Computed values

Task: estimate the r²SCANh result for Ag$_2$PbBi$_2$Te$_2$ in R-3m.
Answer: average volume per atom 33.6 Å³ per atom

Task: estimate the r2SCAN meta-GGA result for Y$_5$B in Pmmn.
Answer: average volume per atom 28.5 Å³ per atom

Q: What does r2SCAN meta-GGA give for Ag$_2$(NO$_3$)F in P-6m2?
A: The average volume per atom is 14.3 Å³ per atom.

Task: estimate the optB86b-vdW result for HgIn2Te4 in R-3m.
Answer: average volume per atom 35.5 Å³ per atom
When HgIn2Te4 (I-4) is measured, the volume is 33.81 Å³/atom (diffraction).

Task: estimate the r2SCAN meta-GGA result for ScAl$_2$N$_3$ in Pmn2$_1$.
Answer: average volume per atom 10.8 Å³ per atom

Task: estimate the r2SCAN meta-GGA result for NaMoSi$_2$O$_6$ in P-1.
Answer: average volume per atom 10.9 Å³ per atom

Task: estimate the r2SCAN meta-GGA result for AgTeOF$_5$ in P-1.
Answer: average volume per atom 14.9 Å³ per atom

Q: What does r2SCAN meta-GGA give for La$_2$CuMnAsO$_2$Te in P4/nmm?
A: The average volume per atom is 19.9 Å³ per atom.

Q: What does r²SCAN+rVV10 give for SiO2 in C2/m?
A: The average volume per atom is 18.1 Å³ per atom.
In the lab, it shows a volume of 18.43 Å³/atom (298 K, diffraction).

Q: What does r2SCAN meta-GGA give for Y3GaO6 in P21/m?
A: The average volume per atom is 13.0 Å³ per atom.

Q: What does DFT (PBEsol) give for Nb$_3$Mn in Pm-3n?
A: The average volume per atom is 16.0 Å³ per atom.

Q: What does r²SCAN+rVV10 give for Y$_2$NbS$_5$ in P1?
A: The average volume per atom is 19.8 Å³ per atom.

Task: estimate the r2SCAN meta-GGA result for PtHfIrO$_6$ in Pmn2$_1$.
Answer: average volume per atom 11.3 Å³ per atom

Q: What does r²SCAN+U give for Ti$_8$O$_{13}$ in R-3?
A: The average volume per atom is 12.1 Å³ per atom.

Task: estimate the r2SCAN meta-GGA result for SrScCoRuAg in Pm.
Answer: average volume per atom 21.4 Å³ per atom

Task: estimate the r²SCAN+rVV10 result for GaSn$_2$Sb in P-42$_1$m.
Answer: average volume per atom 31.6 Å³ per atom